Rb2KFeF6 (Fm-3m): theory against experiment

Volume
- expt.: 17.44 Å³/atom (293 K, diffraction)
- calculated, MACE-MPA-0+D3(BJ) (machine-learned potential): 17.91 Å³/atom
- calculated, PBE0: 17.87 Å³/atom
- calculated, PBEsol: 17.35 Å³/atom
- calculated, r2SCAN+U: 17.46 Å³/atom
- calculated, CHGNet 0.3.0 (machine-learned potential): 18.44 Å³/atom
- calculated, revPBE: 19.38 Å³/atom
- calculated, PET-OMat-S (machine-learned potential): 18.38 Å³/atom
- calculated, WC: 16.95 Å³/atom
- calculated, PBE+U: 18.41 Å³/atom
- calculated, r2SCAN: 17.42 Å³/atom
- calculated, PBE: 18.43 Å³/atom

Lattice constant a
- expt.: 8.869 Å (elpasolite)
- expt.: 8.867 Å (cubic elpasolite)
- calculated, PBE: 9.034 Å
- calculated, PBE+U: 9.031 Å
- calculated, PBEsol: 8.853 Å